Calculated properties

Task: estimate the M06-SX result for rhombohedral Rb3TaSeTe3 [R3m].
Answer: calculated energy gap 2.40 eV

Task: estimate the DFT (r2SCAN) result for rhombohedral SrIn2SnO6 [R-3] (-0.5% (0001) biaxial strain).
Answer: mean atomic volume 15.6 Å³ per atom

Task: estimate the r²SCAN-L result for orthorhombic ordered Mg0.25Cd0.75NbBi [Amm2].
Answer: mean atomic volume 23.3 Å³ per atom

Q: What does DFT (LDA) give for Au2AlGaO4 [R-3m]?
A: The isotropic shear modulus μ (Hill approximation) is 71.07 GPa, the Young's modulus E in the Hill approximation is 190.7 GPa, the single-crystal elastic constant C11 is 307.5 GPa, the single-crystal elastic constant C12 is 111.8 GPa and the single-crystal elastic constant C13 is 123.8 GPa.

Task: estimate the PET-OMAD-S (machine-learned potential) result for Ag9Cu [P4/m] (-3% biaxial strain in the (100) plane).
Answer: mean atomic volume 15.8 Å³ per atom

Task: estimate the r²SCAN+D3(BJ) result for monoclinic C2H9N4O4P [Cc] (at a pressure of 2 GPa).
Answer: mean atomic volume 8.1 Å³ per atom
Experimentally, C2H9N4O4P (Cc) at ambient pressure has a volume of 9.31 Å³/atom (293 K, diffraction).

Task: estimate the PET-OMat-S (machine-learned potential) result for InGaAl4N2As4 [C2/m] (remark: without LO-TO splitting).
Answer: top zone-centre optical mode 504 cm⁻¹

Task: estimate the hybrid DFT (HSE06) result for tetragonal NaAgZnSnS4 [I-4] ((100) plane strained biaxially by +3%, remaining dimensions unchanged).
Answer: calculated E_g^dir 1.941 eV, energy difference ΔE with respect to the unstrained lattice 13.19 meV per atom and mean in-plane normal stress in the tension-positive convention 2.757 GPa

Q: What does hybrid DFT (HSE06) give for tetragonal ZrTaRu2 [P4/mmm] (uniaxially strained by +2.4% along [100], zero transverse strain)?
A: The calculated energy gap is 0.00 eV.

Task: estimate the DFT (r2SCAN) result for cubic SbBi3 [Im-3m].
Answer: mean atomic volume 33.2 Å³ per atom

Task: estimate the TPSS result for Ag2HfSO6 [R3].
Answer: calculated energy gap 0.69 eV

Q: What does DFT-PBEsol give for rhombohedral CsCuF6 [R-3] (+1% (10-10) biaxial strain)?
A: The mean atomic volume is 16.4 Å³ per atom.

Task: estimate the HSE12s result for rhombohedral Pt3Cu4 [R3m] (-2% (0001) biaxial strain).
Answer: electronic density of states near the Fermi level (within about 0.2 eV) 0.293 states/eV per atom

Q: What does DFT-PBEsol give for monoclinic CsNa2TaSe3O [Cm] (at a pressure of 3 GPa)?
A: The hole effective mass m_h* harmonically averaged over directions is 1.039 mₑ.

Task: estimate the DFT (LDA) result for orthorhombic CH3Br [Cmc2_1] (remark: doubtful).
Answer: hole effective mass m_h* harmonically averaged over directions 1.596 mₑ

Q: What does hybrid DFT (HSE06) give for MnFeCo3Ni3 [Cmmm]?
A: The calculated energy gap is 0.00 eV.

Q: What does DFT-PBEsol give for cubic Na2CoF6 [Fm-3m]?
A: The net spin moment is 0.11 μB/atom.

Task: estimate the hybrid DFT (HSE06) result for orthorhombic Nb3Ru6AlNi2 [Immm].
Answer: heat of formation -0.32 eV per atom

Task: estimate the PET-OMat-S (machine-learned potential) result for orthorhombic CaOsN3 [Cmcm].
Answer: heat of formation -0.13 eV per atom

Task: estimate the hybrid DFT (HSE06) result for hexagonal TiNi7 [P-6m2] (remark: doubtful).
Answer: heat of formation -0.17 eV per atom

Q: What does DFT (r2SCAN) give for tetragonal strontium tungsten oxide (SrWO4) [I4_1/amd] (lattice parameters set to BaWO4 values)?
A: The single-crystal elastic constant C33 is 79.12 GPa, the single-crystal elastic constant C44 is 17.67 GPa, the Poisson's ratio (Voigt–Reuss–Hill average) is 0.254, the polycrystalline longitudinal sound velocity is 3.292 km s⁻¹, the transverse sound velocity v_t of the polycrystalline aggregate is 1.891 km s⁻¹ and the Debye temperature Θ_D from the average sound velocity is 233.0 K.

Task: estimate the MACE-MPA-0 (machine-learned potential) result for BaSrRu2O6 [Imm2].
Answer: lowest zone-centre optic mode frequency (negative when imaginary) -30.82 cm⁻¹

Q: What does hybrid DFT (HSE06) give for cubic neptunium mononitride (NpN) [Fm-3m] (remark: doubtful)?
A: The mean atomic volume is 15.0 Å³ per atom.

Task: estimate the hybrid DFT (HSE06) result for Rb2CdSi [Cmcm].
Answer: calculated energy gap 0.59 eV

Q: What does EAM (force field) give for monoclinic Fe2Pd5 [C2/c]?
A: The mean atomic volume is 14.0 Å³ per atom.

Task: estimate the MACE-MPA-0 (machine-learned potential) result for orthorhombic LaBiSc2O6 [Pmn2_1].
Answer: mean atomic volume 13.6 Å³ per atom

Q: What does EV93 give for AgCdSbS4 [I-4]?
A: The electron effective mass m* is 0.39 mₑ.

Task: estimate the DFT (LDA) result for Ag7Cd [Fmmm].
Answer: heat of formation -0.04 eV per atom

Task: estimate the PET-OMAD-S (machine-learned potential) result for In4Al3As6Sb [R3m] (remark: without LO-TO splitting).
Answer: top zone-centre optical mode 355 cm⁻¹

Q: What does DFT-PBEsol give for cubic MgVRh2 [Fm-3m]?
A: The electronic density of states near the Fermi level (within about 0.2 eV) is 1.155 states/eV per atom, the Fermi velocity averaged over the Fermi surface is 2.013 10⁵ m/s, the spin polarisation near the Fermi level is 41.94 %, the isotropic shear modulus μ (Hill approximation) is 40.05 GPa, the Young's modulus E in the Hill approximation is 112.3 GPa and the single-crystal elastic constant C11 is 211.2 GPa.

Q: What does DFT-PBEsol give for V5Cr3 [P4/mmm] (+2% uniaxial strain along [110])?
A: The electronic density of states near the Fermi level (within about 0.2 eV) is 1.094 states/eV per atom, the energy difference ΔE with respect to the unstrained lattice is 1.013 meV per atom and the uniaxial tensile stress (negative in compression) is 1.365 GPa.

Task: estimate the DFT (r2SCAN) result for hexagonal RbHgNO3Cl2 [P6_3/mmc].
Answer: electron effective mass m* 1.09 mₑ